## LaPdAs2 (R-3m)
DFT (r2SCAN) results
remark: doubtful: it relaxed to a cell whose proportions differ from the given one's by over 8%
formation energy per atom: -0.91 eV per atom

## Sc4La3BiO12 (P1), biaxial ε_∥ = -1%, (001) plane
DFT (r2SCAN) results
calculated direct gap E_g,dir: 3.877 eV

## MgSc3O (Pm-3m)
DFT (r2SCAN) results
D(E) averaged from about 0.2 eV below to about 0.2 eV above E_F: 0.520 states/eV per atom

## Cs2MoOBr5 (I4mm)
AM05 results
net magnetic moment μ: 0.11 μB per atom

## YLuZr (P3m1)
DFT (r2SCAN) results
basal-plane resistivity scaling figure of merit (ρ_0λ): 12.04 10⁻¹⁶ Ω m²
product of resistivity and electron mean free path along the c direction: 20.65 10⁻¹⁶ Ω m²

## Ga5NP4 (I-4)
MGGAC results
remark: doubtful
electron band mass: 0.36 m_0

## TiMnRhPb (F-43m)
PET-OMat-S (machine-learned potential) results
bulk modulus: 168 GPa

## CsKPbF6 (P3m1)
DFT (r2SCAN) results
electron band mass: 1.00 m_0

## ordered Cd0.5Zn0.5S (Pmc2_1)
evGW@r²SCAN results
calculated band gap E_g: 3.11 eV

## Mg2Pb3 (R-3m), +2.4% shear deformation between [0001] and [11-20]
DFT-PBEsol results
remark: without LO-TO splitting
highest optical phonon frequency at Γ: 202 cm⁻¹

## ordered Ga0.25Al0.75N (R3m), biaxial ε_∥ = +2%, (0001) plane
LAK results
calculated band gap E_g: 3.93 eV
experiment: Ga0.25Al0.75N (alloy, wurtzite, P63mc): band gap 5.25 eV (film, 300 K, deep-UV photoluminescence)

## TaPt2 (Immm)
DFT-PBEsol results
formation energy per atom: -0.77 eV per atom

## CsNaZn2P2 (P4mm)
PET-OMat-S (machine-learned potential) results
formation energy per atom: -0.39 eV per atom

## Ba2RuInO6 (Fm-3m)
HSEsol results
remark: not the ground state
net magnetic moment μ: 0.30 μB per atom

## tetragonal calcium tungstate, biaxial ε_∥ = +0.75%, (001) plane
DFT-PBEsol results
volume: 12.9 Å³/atom
experiment: unstrained CaWO4 (I41/a): volume 13.04 Å³/atom (298 K, diffraction)

## Ag2InGaTe4 (I-42m)
HISS results
calculated direct gap E_g,dir: 0.884 eV
experiment: AgGa0.5In0.5Te2 (alloy, I-42d): band gap 1.14 eV (film, optical absorption)